Crystal	Symmetry	Method	Volume per atom [Å³ per atom]	measured
Re2Al	#139	vdW-DF-cx	14.2	-
CePO4	P21/c	r²SCAN+U, at 300 K with vibrations	12.8	volume 12.50 Å³/atom (diffraction)